Calculated properties

formula & space group & case & lab value & functional & remark & result \\
\hline
Tl$_6$BiSbO$_6$ & Cm, No. 8 & - & - & r²SCAN & - & computed smallest direct gap 1.755 eV \\
Cs$_2$RbYCl$_6$ & Fm-3m, No. 225 & - & - & WC & - & mean electron mass 1.13 m_e \\
SnGeTe$_2$ & Fd-3m, No. 227 & - & - & PBEsol & - & energy of formation -0.2 eV/atom \\
SnSiO$_4$ & Pc, No. 7 & - & - & PBEsol & doubtful & hole mass (harmonic mean over directions) 5.378 m_e \\
HfBr$_2$ & - & two-dimensional structure & - & r²SCAN & - & computed band gap 1.0 eV \\
Ta$_3$Nb$_2$C$_5$ & C2/m, No. 12 & (001) in-plane biaxial strain of +1% & - & PBEsol & - & density of states within about 0.2 eV of the Fermi level 0.333 states/eV per atom; energy relative to the unstrained cell 4.777 meV/atom; mean in-plane stress, positive in tension 6.997 GPa \\
GaAlN$_2$ & Pm, No. 6 & (010) in-plane biaxial strain of +2.4% & - & revPBE+D3(BJ) & - & computed smallest direct gap 2.593 eV \\
Sb$_2$SeTe$_2$ & R3m, No. 160 & - & Sb2SeTe2 (R-3m): volume 30.32 Å³/atom (302 K, diffraction) & rev-vdW-DF2 & - & volume 31 Å³/atom \\
PtCoPd & Imm2, No. 44 & - & - & PET-OMat-S (machine-learned potential) & - & volume 14 Å³/atom \\
InTe & P6$_3$/mmc, No. 194 & - & - & LDA & doubtful & density of states within about 0.2 eV of the Fermi level 0.516 states/eV per atom; mean Fermi velocity 5.050 10⁵ m/s; energy relative to the I4/mcm structure 99.45 meV/atom \\
W$_2$Co$_2$CS & Pmn2$_1$, No. 31 & +3% strain along [010], no Poisson relaxation & - & PBE & - & density of states within about 0.4 eV of the Fermi level 0.660 states/eV per atom; energy relative to the unstrained cell 10.85 meV/atom; uniaxial stress, positive in tension 9.746 GPa \\
ordered In$_{0.25}$Ga$_{0.25}$Al$_{0.5}$P & Cm, No. 8 & (001) in-plane biaxial strain of -4.5%, no out-of-plane cell relaxation & - & GFN1-xTB (tight binding) & - & energy relative to the unstrained cell 52.45 meV/atom; mean in-plane stress, positive in tension -9.062 GPa \\
GeTe & - & two-dimensional structure & - & PBE & - & ionization energy 4.3 eV \\
SrCo$_4$O$_7$ & C2/c, No. 15 & - & - & r²SCAN & - & largest spin moment on one atom 2.770 μB \\
Cd$_4$TeSe$_3$ & P-43m, No. 215 & constrained to the Hg$_4$TeSe$_3$ lattice & - & HSE06 & - & computed smallest direct gap 1.400 eV \\
HfGe$_2$TiO$_8$ & Cmmm, No. 65 & - & - & PBE & - & energy of formation -2.4 eV/atom \\